Calculated properties

1. Zr6AgIn [Pm-3]: SevenNet-l3i5 (machine-learned potential) longitudinal speed of sound in a polycrystal 4.144 km/s, transverse speed of sound in a polycrystal 1.790 km/s, elastic Debye temperature 214.1 K
2. IrPTe [P213]: PET-OMat-S (machine-learned potential) longitudinal speed of sound in a polycrystal 5.290 km/s, transverse speed of sound in a polycrystal 3.093 km/s, elastic Debye temperature 384.2 K
3. Zr3TiO [Pm-3m]: PET-OMat-S (machine-learned potential) longitudinal speed of sound in a polycrystal 5.667 km/s, transverse speed of sound in a polycrystal 2.913 km/s, elastic Debye temperature 370.2 K
4. CsRbSiH6 [F-43m]: PBEsol longitudinal speed of sound in a polycrystal 3.221 km/s, transverse speed of sound in a polycrystal 1.785 km/s, elastic Debye temperature 238.5 K
5. LiCu3TiS4 [P-43m]: PET-MAD-S 1.6 (machine-learned potential) longitudinal speed of sound in a polycrystal 4.976 km/s, transverse speed of sound in a polycrystal 2.747 km/s, elastic Debye temperature 345.8 K
6. InGaAlBSb4 [Pm]: PET-OMat-S (machine-learned potential) longitudinal speed of sound in a polycrystal 4.030 km/s, transverse speed of sound in a polycrystal 2.226 km/s, elastic Debye temperature 241.8 K
7. Sr2Cu2Ag [Immm]: PBEsol longitudinal speed of sound in a polycrystal 3.356 km/s, transverse speed of sound in a polycrystal 1.634 km/s, elastic Debye temperature 192.0 K
8. Ag4LaY [F-43m]: PET-OMAD-S (machine-learned potential) longitudinal speed of sound in a polycrystal 3.331 km/s, transverse speed of sound in a polycrystal 1.412 km/s, elastic Debye temperature 170.9 K
9. Sr2SeS5 [P1]: PBEsol longitudinal speed of sound in a polycrystal 3.882 km/s, transverse speed of sound in a polycrystal 1.923 km/s, elastic Debye temperature 221.7 K
10. ordered Ta0.5Nb0.5 [Fd-3m]: PET-OMat-S (machine-learned potential) longitudinal speed of sound in a polycrystal 4.035 km/s, transverse speed of sound in a polycrystal 1.293 km/s, elastic Debye temperature 166.3 K [measured: Ta0.5Nb0.5 (alloy, Im-3m): Debye temperature = 239 K (calorimetric, T³ term of normal-state heat capacity)]
11. In2AlGa3P4Sb2 [Cm]: PET-OMat-S (machine-learned potential) longitudinal speed of sound in a polycrystal 4.590 km/s, transverse speed of sound in a polycrystal 2.582 km/s, elastic Debye temperature 289.8 K
12. ScRhCuAl [F-43m]: PET-OMAD-S (machine-learned potential) longitudinal speed of sound in a polycrystal 5.345 km/s, transverse speed of sound in a polycrystal 2.527 km/s, elastic Debye temperature 346.3 K